Formula; Space group; System; measured; Theory; Remark; Result
Ti3Cu; Pm-3n; -; Ti3Cu (P4/mmm): volume = 15.53 Å³/atom (diffraction); N12; -; average volume per atom 15 Å³ per atom
BaAgN2; P4/mmm; on the lattice of BaAgO2; -; HSE06; -; computed bandgap energy 0.0 eV
B2FeMn; Imm2; -; -; HISS; doubtful: a missing or small moment may come from starting with too little spin, or none; average volume per atom 8 Å³ per atom
Br3Fr2I2Li3; C2/m; -; -; r2SCAN; -; "calculated density 4.468 g/cm^3; nearest-neighbor distance averaged over all atoms 2.836 Å; unit cell dimension a 16.44 Å; b-axis length 4.655 Å; lattice constant c 10.38 Å; β (conventional cell) 116.0 degrees"
CuKNa4O2Se; P4/mmm; uniaxially strained by -1.5% along [001]; -; PBEsol; -; "lowest optical phonon frequency at Γ (imaginary shown as negative) 70.43 cm⁻¹; mean clamped-ion dielectric constant 3.642; static refractive index n(0) averaged over directions 1.909"
CdNa2Te4Th; P2/m; -; -; r2SCAN; -; total (electronic + ionic) dielectric constant 22
AlC2Mo4Zn; P-6m2; -; -; r2SCAN; -; average volume per atom 13 Å³ per atom
CCuLiY2; P4/mmm; -; -; r2SCAN; -; average volume per atom 19 Å³ per atom